Formula	Space group	System	Theory	Remark	Result	observed
tetragonal ZnAl2Se2S2	P-4m2	-	r²SCAN+rVV10	-	V/N 23 A^3/atom	-
trigonal EuZn2As2	P-3m1	-	r²SCAN+rVV10	-	mass density 6.75 g/cm³; energy relative to competing phases -80 meV per atom; cohesive energy 3.20 eV atom⁻¹; DOS at the Fermi level 0.11 per eV per atom	-
zinc-blende gallium(III) phosphide(110)	F-43m	-	HSE06, with the vacuum from r²SCAN	-	electron affinity (EA) from the HSE06 hybrid functional 3.47 eV; ionization energy (HSE06) 5.75 eV	electron affinity 3.45 eV (single crystal, (110) face, cleaved surface, approximate preliminary value, photoemission), ionisation energy 6.01 eV ((110) face)
KTh2PaAs4	R-3m	(0001) surface	DFT-r2SCAN	-	work function 1.1 eV	-
tetragonal CsLiIr4Si4	P4mm	-	DFT-PBE	-	V/N 20 A^3/atom	-
HfCu2P2	P-3m1	-	DFT-r2SCAN	-	V/N 15 A^3/atom	-
cubic SrY2S4	Fd-3m	-	DFT-r2SCAN	-	ΔE_f -2.4 eV atom⁻¹	-
PbFCl-type yttrium oxychloride	-	-	r²SCAN+rVV10	-	magnetization M 0.0 μ_B/atom	-
Si: the Si(001) surface with 1 N, 3 P and 2 H added, and 3 Si removed, structure 0bf44b	-	-	DFT-r2SCAN	-	energy relative to the initial configuration 0.17 eV	-
AlGaP2/Ge (cation-first stacking, ε_Ge = −1%)	-	-	VASP (PBE)	positive if it keeps its carrier in the second material	valence band offset 1.36 eV; CBO -0.0838 eV	-
MnP-type ruthenium monophosphide	-	-	DFT-r2SCAN	-	magnetization M 0.0 μ_B/atom	-
AlN: AlN with 1 Ge, 1 O and 1 H added, and 1 Al and 2 N removed, structure 111e3f	-	-	our DFT code (PBEsol)	-	energy relative to the initial configuration -0.90 eV	-
Ga-doped (10^20.47 cm⁻³) GeSi with x_Si = 10% and a growth temperature of 500 °C	-	-	our DFT code (r²SCAN)	an upper limit	log10 of the compensating charge concentration in cm⁻³ 12	-
CsCl-type YPd(211)	-	-	DFT-PBE	-	surface energy γ 1.1 J m⁻²	-
θ-CuAl2	I4/mcm	-	DFT-r2SCAN	-	bulk modulus 115 GPa	bulk modulus 113.4 GPa (4.2 K, ultrasonic pulse-echo)
tetragonal ThCo2GeAs	I4mm	-	DFT-r2SCAN	-	mass density 9.96 g/cm³; energy relative to competing phases 43 meV per atom; cohesive energy 5.09 eV atom⁻¹; DOS at the Fermi level 0.40 per eV per atom	-
Sr3Sn4Se7	P1	-	DFT-r2SCAN	-	magnetization M 0.0 μ_B/atom	-
C49 HfSi2	Cmcm	(010) surface	DFT-PBE	-	surface energy γ 1.7 J m⁻²	-
α-zinc dichloride	-	-	rev-vdW-DF2	-	V/N 25 A^3/atom	ZnCl2 (P21/c): volume 25.10 Å³/atom (diffraction)
monoclinic NaBaThF7	P21/m	-	DFT-r2SCAN	-	V/N 15 A^3/atom	-
rhombohedral Ca2BiBr	R-3m	-	r²SCAN+rVV10	-	calculated bandgap energy 0.9 eV	-
MoTe2 with Nb impurities at 10^19.5 cm⁻³, grown at 650 °C under conditions corresponding to 0.3 on a scale from anion-poor (0) to anion-rich (1)	-	-	HSE06 defect energies in mass action	an upper limit	log10 of the compensating charge concentration in cm⁻³ 12	-
scheelite SrWO4	I41/a	-	r²SCAN+rVV10	-	V/N 14 A^3/atom	-
tetragonal SrHf2Pd2	I4/mmm	-	DFT-r2SCAN	-	mass density 10.08 g/cm³; energy relative to competing phases 25 meV per atom; cohesive energy 5.09 eV atom⁻¹; DOS at the Fermi level 0.51 per eV per atom	-